First-principles data

| Compound | Space group | Case | Method | Remark | Calculated VBM–CBM gap [eV] | expt. |
|---|---|---|---|---|---|---|
| ThCr2Si2-type GdIr2Si2 | - | biaxial ε∥ = +1%, (001) plane | HSEsol | - | 0.00 | - |
| Sr3LaFe4C4 | I4mm | - | HISS | - | 0.00 | - |
| CaGa3Al | I4mm | - | AM05+SOC | - | 0.00 | - |
| Ba2IrO4 | I4/mmm | -1.5% strain applied along the [110] axis | HSE06 | - | 0.00 | Ba2IrO4 (I4/mmm): band gap = 0.11 eV (film, 295 K, optical absorption edge) |
| Sc3Ti3Ru2Al4 | I4/mmm | - | AM05 | - | 0.00 | - |
| Sn3ZnO4 | Amm2 | -3% biaxial strain in the (001) plane, other dimensions held | r²SCAN0 | - | 1.86 | - |
| Hf4CoSi | I422 | same cell size and shape as Ta4CoSi | BLYP | - | 0.00 | - |
| HgCd4SeTe4 | R3m | - | HSE06 | - | 0.77 | - |
| NiAs-type PtSn | - | under biaxial strain of +1.5% in the (0001) plane, other dimensions fixed | r2SCAN | - | 0.00 | unstrained PtSn (B8_1, P63/mmc): band gap = 0 eV (a metal, no gap) |
| Zr2Ti2Se3S5 | Cm | - | HSEsol | doubtful: the cells may differ in a second way, such as a distortion that only some of them made, so their differences needn't come from the stated change | 0.68 | - |
| Hg2Cd4SeTe5 | P3m1 | - | HSE06 | - | 0.41 | - |
| GaAlO3 | P21/m | - | TPSS | - | 3.74 | GaAlO3 (alloy, R-3c): band gap = 6.45 eV (film, XPS energy-loss onset) |